DFT results

SevenNet-0 (machine-learned potential) predicts that KIrS$_{2}$ (P$\bar{3}$m1, no. 164) has a ΔH$_{f}$ of -0.62 eV/atom.
HSE06 hybrid DFT gives Zn$_{4}$HfGeO$_{8}$ (C2/m, no. 12) (remark: doubtful: it includes the strain energy of another functional's geometry) a ΔH$_{f}$ of -2.01 eV/atom.
PET-OMat-S+D3(BJ) (machine-learned potential) predicts that AlBrI$_{2}$ (P$\bar{1}$, no. 2) has a ΔH$_{f}$ of -1.08 eV/atom.
r2SCAN meta-GGA predicts that ordered CdMnSe$_{0.5}$Te$_{1.5}$ (P3m1, no. 156) has a ΔH$_{f}$ of -0.62 eV/atom.
optB88-vdW gives YSc$_{2}$InN$_{4}$ (Pmmm, no. 47) a ΔH$_{f}$ of -1.53 eV/atom.
SevenNet-l3i5 (machine-learned potential) predicts that Sr$_{3}$AlO$_{4}$F (I4/mcm, no. 140) has a ΔH$_{f}$ of -3.07 eV/atom.
DFT (PBEsol) predicts that Rh6ZnPt (Cmmm) has a ΔH$_{f}$ of -0.10 eV/atom.
MS0 predicts that rock-salt InP (Fm-3m) has a ΔH$_{f}$ of 0.07 eV/atom. When InP (F-43m) is measured, the formation enthalpy is -75 kJ/mol, or -0.39 eV/atom (298 K, thermochemical tables).
MS1 gives HfTaNb (P3m1, no. 156) a ΔH$_{f}$ of 0.05 eV/atom.
PET-OMat-S (machine-learned potential) gives Fe5PtZnNi3 (P4mm) a ΔH$_{f}$ of -0.06 eV/atom.
DFT (PBEsol) predicts that CeScNi$_{2}$Bi$_{2}$ (P$\bar{4}$m2, no. 115) has a ΔH$_{f}$ of -0.59 eV/atom.
PET-MAD-S 1.6 (machine-learned potential) predicts that ordered PtS$_{0.2}$Se$_{1.6}$Te$_{0.2}$ (P3m1, no. 156) (remark: doubtful: it includes the strain energy of another functional's geometry) has a ΔH$_{f}$ of -0.44 eV/atom.
r2SCAN meta-GGA predicts that ordered Na$_{0.5}$Li$_{0.5}$Sn$_{2}$Cl$_{5}$ (I422, no. 97) has a ΔH$_{f}$ of -1.29 eV/atom.
DFT-LDA gives ordered Cd$_{0.5}$Zn$_{0.5}$Se$_{0.75}$Te$_{0.25}$ (C2, no. 5) (remark: doubtful: it includes the strain energy of another functional's geometry) a ΔH$_{f}$ of -0.53 eV/atom.
RPA@r2SCAN gives Mg$_{3}$GeO (Pm$\bar{3}$m, no. 221) a ΔH$_{f}$ of -1.24 eV/atom.
SevenNet-0+D3(BJ) (machine-learned potential) predicts that C$_{2}$As$_{4}$O$_{4}$Se$_{3}$ (C2/c, no. 15) has a ΔH$_{f}$ of -0.22 eV/atom.